1. NiCoSi₂ (Pmn2₁), substitutional antimony on the silicon site (site 2 of 2), doped with 6.25% antimony, biaxially strained by -1.5% in the ordered crystal's own (100) plane: DFT (r2SCAN) near-Fermi-level density of states (DOS, window half-width ≈ 0.4 eV) 0.276 states/eV per atom
2. InGaN2 (Pmc21), (010) surface, 17.5 Å film: PW91 calculated band-gap energy 0.58 eV [expt.: In0.5Ga0.5N (alloy, wurtzite, P63mc): band gap = 1.75 eV (film, 295 K, optical absorption)]
3. ZnCdMgO₃ (P3̄m1), neutral magnesium vacancy, supercell of 48 atoms: revTPSS total spin moment per cell 1.983 μ_B, largest single-site spin moment (m_max) 0.197 μ_B
4. titanium monosulfide, thin (112̄0)-oriented layer, roughly 8 Å in thickness, outermost S sites occupied by O: BLYP work function Φ 2.35 eV
5. AlGa₂As₂Sb (Pmn2₁), (100) slab, thickness t = 6.2 Å: DFT-PBEsol ⟨dNN⟩ 2.488 Å, distance between the top and bottom atomic planes of the slab 4.799 Å, minimum atomic pair distance r_min 2.435 Å
6. Au10SbAs (R32): PET-OMAD-S (machine-learned potential) frequency of the highest optical mode at Γ in the computed cell 138.5 cm-1
7. ZrTaN2 (P-3m1): DFT-PBE near-Fermi-level density of states (DOS, window half-width ≈ 0.2 eV) 0.404 states/eV per atom, mean carrier speed at the Fermi energy 4.947 10⁵ m/s
8. FePd (R3̄m), (112̄0) slab, thickness t = 6.8 Å: DFT-PBE ⟨dNN⟩ 2.583 Å, distance between the top and bottom atomic planes of the slab 5.436 Å, minimum atomic pair distance r_min 2.480 Å
9. Ti₂Zr₂C₃N (R3m), substitutional niobium on the titanium site (next to 6 C), 25% Nb doping: revTPSS near-Fermi-level density of states (DOS, window half-width ≈ 0.4 eV) 0.245 states/eV per atom
10. TaNbN2 (Pmma), Zr substituting for Nb, 1 in 8: DFT-PBE near-Fermi-level density of states (DOS, window half-width ≈ 0.4 eV) 0.223 states/eV per atom
11. MgZn3S3Te (Amm2): DFT-PBE aggregate compressional wave velocity VP 4.796 km s⁻¹, transverse wave speed cT in a polycrystalline solid 2.535 km s⁻¹, Debye temperature ΘD from the average sound velocity 296.0 K
12. arsenic triiodide (P3̄1m): HSE06+D3(BJ) calculated minimum direct band gap 2.547 eV